Calculated properties

1. Si: silicon with 2 B added and 3 Si removed, in charge state −1, structure c4aeae: PBEsol energy difference ΔE with respect to the starting configuration -0.34 eV
2. AuLi₂Na (#225): DFT (r2SCAN) crystal density 5.46 g/cm³, energy relative to competing phases 47 meV/atom, cohesive energy per atom 2.21 eV per atom, DOS(EF) 0.30 per eV per atom
3. copper dichromate (#63): r2SCAN+U V/N 15.6 Å^3/atom
4. VNi2Pd4Pt3 (P2/m): DFT (r2SCAN) crystal density 13.91 g/cm³, energy relative to competing phases 48 meV/atom, cohesive energy per atom 4.93 eV per atom, DOS(EF) 0.93 per eV per atom
5. WSe₂ grown in a hydrogen ambient (10^−4 bar, 1100 °C, anion share 0.5) with Nb at a doping level of 10^20.7 cm⁻³ and given a post-growth anneal at 675 °C: HSE06 defect energies in mass action log₁₀ of the valence-band hole concentration in cm⁻³ 20.70, log10 of the solid solubility limit in atoms/cm³ 21.03, supersaturation in energy terms -0.228 eV
6. GdOBr (P4/nmm): r2SCAN+rVV10 maximum magnetic moment on an individual atom 6.85 Bohr magnetons, spontaneous magnetization 0.00 T, E(lowest non-FM order) − E(FM) -5 meV per magnetic atom
7. Mg (P63/mmc): DFT (r2SCAN) magnetic moment per atom 0.00 Bohr magnetons per atom
8. AuYSi (#186): DFT-PBE V/N 20.8 Å^3/atom; vs expt.: volume = 20.03 Å³/atom (diffraction)